{"compound": "Al6Fe", "space_group": "#63", "experimental value": "a = 7.437 Å (diffraction, on the paper's own axes), density = 3.45 g/cm³ (orthorhombic)", "method": "DFT (PBEsol)", "unit-cell edge length a [angstrom]": 7.376, "b lattice parameter [angstrom]": 6.425, "cell parameter along the c axis [angstrom]": 8.717, "mass density [g/cm3]": 3.501, "average nearest-neighbor distance [angstrom]": 2.478}
{"compound": "wurtzite GaN", "space_group": "P63mc", "system": "+1.5% biaxial strain in the (0001) plane", "experimental value": "unstrained GaN (P63mc): electron mass = 0.2 m_e", "method": "PBE+D3(BJ)", "effective mass of electrons [mₑ]": 0.15}
{"compound": "Cu2O", "space_group": "Pn-3m", "system": "at 2 GPa", "experimental value": "Cu2O (Pn-3m) at ambient pressure: volume = 12.97 Å³/atom (diffraction)", "method": "DFT (r2SCAN)", "average volume per atom [Å3/atom]": 13}
{"compound": "ordered NbAs0.5P0.5", "space_group": "#7", "system": "-3% biaxial strain in the (001) plane", "method": "DFT (PBEsol)", "unit-cell edge length a [angstrom]": 4.639, "b lattice parameter [angstrom]": 9.268, "cell parameter along the c axis [angstrom]": 6.344, "mass density [g/cm3]": 7.631, "average nearest-neighbor distance [angstrom]": 2.492, "shortest center-to-vertex distance in the As coordination polyhedron [angstrom]": 2.523}
{"compound": "ordered Ge0.5Si2.5N4", "space_group": "#166", "system": "at 1.5 GPa", "method": "PET-OMat-S (machine-learned potential)", "average volume per atom [Å3/atom]": 9}
{"compound": "BiLiO3", "space_group": "#167", "system": "on the lattice of LiNbO3", "method": "SevenNet-l3i5 (machine-learned potential)", "remark": "without LO-TO splitting", "highest phonon wavenumber at q = 0 (without LO–TO splitting) [cm-1]": 693}
{"compound": "SnLuPBr", "space_group": "#160", "method": "rVV10", "ΔH_f [eV/atom]": -0.9}
{"compound": "Cd2ZnSTe2", "space_group": "P3m1", "method": "HSEsol", "calculated direct band gap [eV]": 0.610}